Simulation summary

compound; space group; system; functional; remark; result; measured
CuIn2Sn2; #15; -; GGA-PBEsol; -; DOS within ~0.2 eV of EF 0.401 states/eV per atom; -
Fe2CoPt; #25; biaxially strained by +1.6% in the (001) plane; GGA-PBE; -; average volume per atom 12.9 Å³ per atom; -
rock-salt VC; Fm-3m; -1% biaxial strain in the (001) plane; GGA-PBEsol; -; average volume per atom 8.6 Å³ per atom; unstrained VC (Fm-3m): volume 9.14 Å³/atom (diffraction)
Li2AuSb; F-43m; +1.6% uniaxial strain along [111]; r²SCAN; -; "lattice constant a 6.567 angstrom; crystal density 7.802 g/cm³; mean nearest-neighbour distance 2.828 angstrom; minimum first-shell distance around Au 2.825 angstrom; longest Au–X distance (X = first-shell neighbor) 2.899 angstrom; mean lateral strain ε_lat -0.284 %"; unstrained Li2AuSb (F-43m): a = 6.442 Å (Li2EX series)
In4AlP2As3; R3m; -; GGA-PBE; -; average volume per atom 27.1 Å³ per atom; -
BaMg2Sb2; P-3m1; -; GW (G0W0@PBE); -; calculated bandgap energy 1.45 eV; -
Al4PAs3; Pmm2; -0.8% biaxial strain in the (001) plane; GGA-PBE; -; conduction-band effective mass 0.37 m0; -
CdIn2Se4; #42; -; PET-MAD-S 1.6 (machine-learned potential); -; total-energy difference E − E(ordered I-4) 3.382 meV per atom; -
marcasite-type OsP2; -; -1% uniaxial deformation along [100]; GGA-PBEsol; -; lowest optical phonon frequency at Γ (imaginary shown as negative) 156.6 cm^-1; -
CsLuS2; P63/mmc; -; PW91; -; calculated direct gap Eg,dir 2.930 eV; -
Li2AuSn; #216; -; PBEsol+D3(BJ); -; "DOS within ~0.2 eV of EF 0.237 states/eV per atom; average electron speed at the Fermi level 10.95 10⁵ m/s"; -
MgZnO2; Cm; -; GGA-PBEsol; -; average volume per atom 11.8 Å³ per atom; -
inverse perovskite LiBaF3; -; -; GGA-PBEsol; -; "ν_VRH 0.250; longitudinal wave speed cL in a polycrystal 5.151 km s⁻¹; aggregate shear-wave velocity VS 2.973 km s⁻¹; Debye characteristic temperature from elastic data 424.9 K"; Poisson's ratio 0.244 (cubic, 293 K, Hill average of single-crystal elastic constants, ultrasonic pulse), longitudinal speed of sound 5.082 km/s (single crystal, 293 K, Hill average of single-crystal constants, ultrasonic pulse), transverse speed of sound 2.956 km/s (cubic, 293 K, Hill average of single-crystal elastic constants, ultrasonic pulse), Debye temperature 417.9 K (single crystal, 293 K, from elastic constants, from Hill average velocities, ultrasonic pulse)
rock-salt AlAs; -; -; GGA-PBEsol; -; "crystal density 4.667 g/cm³; mean nearest-neighbour distance 2.627 angstrom; lattice constant a 5.254 angstrom; shortest Al–X distance (X any atom) 2.627 angstrom"; AlAs (cubic, F-43m): density 3.76 g/cm³ (300 K)
TiVCo2Si2; Pmc21; +1.2% uniaxial strain along [001]; GGA-PBE; -; "DOS within ~0.4 eV of EF 0.782 states/eV per atom; strain energy 1.230 meV per atom; tension-positive uniaxial stress 2.719 GPa"; -
Sc4Mn7Al; P-3m1; -1% uniaxial strain along [11-20]; r²SCAN; -; "lattice constant a 4.864 angstrom; unit-cell edge length c 8.285 angstrom; crystal density 5.829 g/cm³; mean nearest-neighbour distance 2.539 angstrom; minimum first-shell distance around Mn 2.336 angstrom; longest Mn–X distance (X = first-shell neighbor) 3.033 angstrom"; -
romarchite (SnO); -; biaxially strained by +1.5% in the (001) plane; rev-vdW-DF2; -; "lattice constant a 3.903 angstrom; unit-cell edge length c 4.783 angstrom; crystal density 6.139 g/cm³; mean nearest-neighbour distance 2.260 angstrom; minimum first-shell distance around Sn 2.260 angstrom; longest Sn–X distance (X = first-shell neighbor) 2.260 angstrom"; unstrained SnO (tetragonal, P4/nmm): a = 3.802, c = 4.836 Å, density 6.45 g/cm³ (298 K)
GeBi4Te7; P-3m1; -1.5% biaxial strain in the (0001) plane; HSE03; -; calculated bandgap energy 0.75 eV; unstrained GeBi4Te7 (layered, alternating Bi2Te3 quintuple and GeBi2Te4 septuple layers, PbBi4Te7 type, P-3m1): band gap 0.17 eV (single crystal, 23 K, ARPES)
Ge4SSe3; #6; -; HSE06@PBE; -; calculated bandgap energy 1.27 eV; GeS0.25Se0.75 (alloy, Pnma): band gap 1.27 eV (nanostructure, diffuse reflectance)
Ga3AlN4; #8; -1.5% uniaxial deformation along [001]; GGA-PBEsol; -; "longest Ga–X distance (X = first-shell neighbor) 1.958 angstrom; mean lateral strain ε_lat 0.375 %"; -
LaSrAlTiO6; #216; -; DFT-LDA; -; average volume per atom 11.0 Å³ per atom; -
Sn5S9Se; -; 2D slab, +1% in-plane biaxial strain; GGA-PBEsol; -; "mean nearest-neighbour distance 2.584 angstrom; out-of-plane distance between the outermost atoms 3.172 angstrom; minimum first-shell distance around Se 2.689 angstrom; longest Se–X distance (X = first-shell neighbor) 2.704 angstrom"; -
TiVGe4; #22; biaxially strained by -0.8% in the (001) plane; r²SCAN; -; DOS within ~0.2 eV of EF 0.380 states/eV per atom; -
monoclinic ZrO2; -; biaxially strained by -1.6% in the (100) plane; GGA-PBE; -; average volume per atom 11.8 Å³ per atom; unstrained ZrO2 (P21/c): volume 11.70 Å³/atom (diffraction)
TiPt2NiSi4; Pm; -; GGA-PBE; -; E_form -0.52 eV atom⁻¹; -
TiRu; Pm-3m; on the lattice of ZrRu; PET-OMat-S (machine-learned potential); -; "modulus of rigidity (Hill average) 62.25 GPa; polycrystalline Young's modulus (Hill) 151.4 GPa; elastic stiffness coefficient c11 218.3 GPa; elastic stiffness coefficient c12 24.18 GPa; elastic stiffness coefficient c44 45.88 GPa; ν_VRH 0.216"; -
InGaNSb; P3m1; -; PET-OMat-S (machine-learned potential); -; lowest optical phonon frequency at Γ (imaginary shown as negative) 51.35 cm^-1; -
SnSi4Ge5; #44; -; GFN1-xTB (tight binding); doubtful: the gap is so narrow that the bands may be inverted; conduction-band effective mass 0.32 m0; -
BaAgVF6; #163; -; r²SCAN; -; magnetic moment 0.22 Bohr magnetons per atom; -
ScAlN2; #156; -; GGA-PBEsol; doubtful; hole effective mass (harmonic mean over directions) 7.725 m0; -
LiMgPt4; #174; -; GGA-PBE; without LO-TO splitting; top zone-centre optical mode 428 cm^-1; -
MoSiC2; #156; -; TPSS; -; DOS within ~0.2 eV of EF 0.416 states/eV per atom; -